PW91 predicts that the (110) surface of zinc-blende AlP (space group F-43m) (9.7 Å film) has an ionization potential of 5.79 eV. PBE+D4 gives a 2D sheet of monoclinic BiSb3Te6 (space group No. 8) (1 ML) an ionization potential of 4.19 eV. PBE+D3(BJ) predicts that a 2D sheet of t-barium tin tetrafluoride (2-layer slab) has an ionization potential of 5.56 eV. HSE06@PBE gives a sheet of WSeTe (space group P-3m1) (2 layers) an ionization potential of 5.36 eV. PBE0@PBE predicts that a 2D sheet of orthorhombic IrTaS4 (space group No. 31) (1 ML) has an ionization potential of 6.65 eV. r²SCAN gives the (100) surface of HfO2 (space group P42/nmc) (7.1 Å film) an ionization potential of 6.06 eV. LDA predicts that a 2D sheet of monoclinic MoWS2Te2 (space group No. 8) (1 ML) has an ionization potential of 5.33 eV. r²SCAN gives w-boron nitride(10-10) surface (d_slab = 8.8 Å) an ionization potential of 6.54 eV. Experimentally, GaSe (P-6m2) has an ionisation energy of 5.4 eV (ultraviolet photoemission in ultrahigh vacuum). r²SCAN+D3(BJ) predicts that a 2D sheet of 4H-gallium monoselenide (1 ML) has an ionization potential of 6.06 eV. Measurements on HgTe (F-43m) find an ionisation energy of 5.5 eV (photoelectric threshold). HSE06 gives the (110) face of cubic HgTe (mercury(II) telluride) (space group No. 216) (d_slab = 9.2 Å) an ionization potential of 5.37 eV. rVV10 predicts that a sheet of ThTe3 (space group P21/m) (1 layer) has an ionization potential of 5.65 eV. PW91 gives a 2D sheet of monoclinic AlPN2 (space group No. 12) (1 ML) an ionization potential of 5.94 eV. PBE predicts that the (111) face of cubic diamond (carbon) (film thickness: 6.2 Å, termination: H) has an ionization potential of 3.86 eV. PBE+D3(BJ) gives a 2D sheet of monoclinic NbAlN2Br2 (space group No. 6) (2-layer slab) an ionization potential of 5.46 eV. WC gives the (001) surface of karrooite (MgTi2O5) (space group Cmcm) (5.0 Å film) an ionization potential of 5.80 eV. r²SCAN predicts that a neutral S vacancy (next to 5 Bi and 1 Sb) in a sheet of Bi3SbS3Te3 (20-atom cell) (remark: doubtful) has an ionization potential of 4.91 eV. PBE+D3(BJ) predicts that a 2D sheet of monoclinic GeSiP2 (space group No. 8) (1 ML) has an ionization potential of 5.69 eV. LDA predicts that the (110) surface of rock-salt RbBr (space group Fm-3m) (7.4 Å film) has an ionization potential of 5.49 eV. r²SCAN predicts that the (010) surface of Mg4ZnO5 (space group Immm) (4.2 Å film) has an ionization potential of 5.16 eV. BLYP gives the (11-20) surface of NaBeAs (space group P63/mmc) (5.7 Å film) an ionization potential of 4.26 eV. PBE gives wurtzite boron monophosphide(10-10) surface (space group No. 186) (d_slab = 11.0 Å) an ionization potential of 5.11 eV. PBE predicts that trigonal In3NPAs(11-20) surface (space group No. 156) (d_slab = 4.0 Å) has an ionization potential of 5.28 eV. r²SCAN+D3(BJ) gives a 2D sheet of orthorhombic Sb2S3 (diantimony trisulfide) (space group No. 62) (2-layer slab) an ionization potential of 5.51 eV. PBEsol gives trigonal Cd2SSe(11-20) surface (space group No. 156) (d_slab = 6.3 Å) an ionization potential of 5.95 eV. PBE predicts that the (11-20) surface of Si2CGe (space group P3m1) (3.5 Å film) has an ionization potential of 4.50 eV. HSEsol gives a (11-20) film of InGaNAs (about 7 Å thick (on the ordered crystal's own axes), with P for the outermost As) an ionization potential of 4.97 eV. optB88-vdW gives trigonal Cd3SSe2(10-10) surface (space group No. 164) (d_slab = 6.8 Å) an ionization potential of 4.42 eV. HSE06 predicts that monoclinic Sc2Sb2SeTe5(010) surface (space group No. 8) (d_slab = 6.0 Å) has an ionization potential of 5.29 eV. PBEsol predicts that the (010) surface of Sc2GaN3 (space group Immm) (8.9 Å film) has an ionization potential of 4.08 eV. AM05 predicts that orthorhombic PtBa2H6(110) surface (space group No. 64) (d_slab = 5.4 Å) has an ionization potential of 3.49 eV. PBE0@PBE gives orthorhombic SnSiO4(010) surface (space group No. 18) (d_slab = 7.4 Å) an ionization potential of 8.74 eV. HSE06@PBE predicts that the (001) surface of AlTaO4 (space group P2/c) (9.8 Å film) has an ionization potential of 8.01 eV.